Simulation summary

According to PBEsol, Fe$_{2}$CoNi (No. 47) has a mean atomic volume of 10.8 Å3/atom.
At the r2SCAN level, Ti$_{4}$CrWAl$_{4}$ (No. 83) shows a mean atomic volume of 16.4 Å3/atom.
According to r2SCAN, Mg$_{2}$Pt$_{2}$AlGa (No. 164) (2 + 2 superlattice) has a mean atomic volume of 16.0 Å3/atom.
According to BEEF-vdW, Zr$_{3}$Cu$_{2}$In (No. 123) has a mean atomic volume of 19.3 Å3/atom.
According to r2SCAN, CoCuNiSi$_{3}$ (No. 160) has a mean atomic volume of 12.9 Å3/atom.
At the HSE06 level, GeSi$_{3}$ (No. 122) shows a mean atomic volume of 20.7 Å3/atom.
At the EAM (force field) level, PtAuAg2 (R3m) shows a mean atomic volume of 16.3 Å3/atom.
At the HISS level, TiNb2 (Cmcm) shows a mean atomic volume of 17.6 Å3/atom.
At the PET-OMat-S (machine-learned potential) level, La$_{2}$Ni$_{2}$Sn$_{2}$SiGe (No. 38) (1 + 1 superlattice) shows a mean atomic volume of 21.3 Å3/atom.
In the lab, BaZrO3 (Pm-3m) shows a volume of 14.73 Å³/atom (diffraction). At the HSE06 level, cubic barium zirconium oxide shows a mean atomic volume of 14.7 Å3/atom.
According to PET-OMAD-S (machine-learned potential), Zr$_{2}$Ir$_{4}$SnSi (No. 38) (1 + 1 superlattice) has a mean atomic volume of 16.5 Å3/atom.
According to MACE-MPA-0 (machine-learned potential), Sn$_{2}$Sb$_{2}$O$_{4}$ICl (No. 38) has a mean atomic volume of 20.9 Å3/atom.
According to r2SCAN, NbWGa (No. 107) has a mean atomic volume of 16.3 Å3/atom.
According to r2SCAN, Cu$_{4}$Ge$_{2}$Se$_{3}$S$_{3}$ (No. 25) (2 + 2 superlattice) has a mean atomic volume of 19.9 Å3/atom.
At the HSE06 level, MnCuCo4Sn2 (P4/mmm) (SL with (m, n) = (2, 2)) (remark: doubtful: it relaxed to a cell whose proportions differ from the given one's by over 8%) shows a mean atomic volume of 14.7 Å3/atom.
At the MACE-MPA-0 (machine-learned potential) level, Zr2SnPt (Amm2) (1 + 1 superlattice) shows a mean atomic volume of 21.4 Å3/atom.
At the PET-MAD-S 1.6 (machine-learned potential) level, HfAuIn (No. 216) shows a mean atomic volume of 22.1 Å3/atom.
According to PBEsol, Ti3Ni (Pm-3n) has a mean atomic volume of 14.4 Å3/atom.
At the PET-OMat-S (machine-learned potential) level, Y$_{2}$Hf$_{4}$C$_{3}$N$_{3}$ (No. 13) (2 + 2 superlattice) shows a mean atomic volume of 13.1 Å3/atom.
In the lab, SrC2 (I4/mmm) shows a volume of 19.09 Å³/atom (diffraction). According to PBEsol, strontium acetylide (SrC$_{2}$) (No. 12) has a mean atomic volume of 18.8 Å3/atom.
According to MACE-MPA-0 (machine-learned potential), GePbC (I41md) (remark: doubtful: it relaxed to a cell whose proportions differ from the given one's by over 8%) has a mean atomic volume of 19.7 Å3/atom.
At the PBEsol level, Ta$_{4}$MoWFe$_{2}$ (No. 123) (2 + 2 superlattice) shows a mean atomic volume of 15.2 Å3/atom.
According to PBEsol, TiRhCu$_{4}$ (No. 216) has a mean atomic volume of 12.3 Å3/atom.
At the PBEsol level, Fe$_{3}$Ni$_{3}$C$_{2}$ (No. 150) (1 + 1 superlattice) shows a mean atomic volume of 9.6 Å3/atom.
Experimentally, RuB2 (Pmmn) has a volume of 8.97 Å³/atom (diffraction). At the PBEsol level, orthorhombic ruthenium diboride shows a mean atomic volume of 8.8 Å3/atom.
According to PBEsol, Mn$_{2}$Co$_{4}$AlGe (No. 129) (2 + 2 superlattice) has a mean atomic volume of 11.2 Å3/atom.
According to PBEsol, HfRh2AsP (P3m1) (3 + 3 superlattice) has a mean atomic volume of 16.1 Å3/atom.
According to SCAN, HfInN$_{2}$ (No. 123) (1 + 1 superlattice) has a mean atomic volume of 12.2 Å3/atom.
According to PBEsol, Nb2Mo2C3 (R3m) (4 + 4 superlattice) has a mean atomic volume of 11.7 Å3/atom.
Experiment gives CsCdBr3 (P63mc) a volume of 34.87 Å³/atom (293 K, diffraction). According to PBEsol, hexagonal cesium cadmium tribromide has a mean atomic volume of 33.8 Å3/atom.
At the rVV10 level, NbSe$_{2}$H (No. 160) shows a mean atomic volume of 17.4 Å3/atom.
At the EAM (force field) level, Pt$_{4}$CoNi (No. 123) (1 + 1 superlattice) shows a mean atomic volume of 13.5 Å3/atom.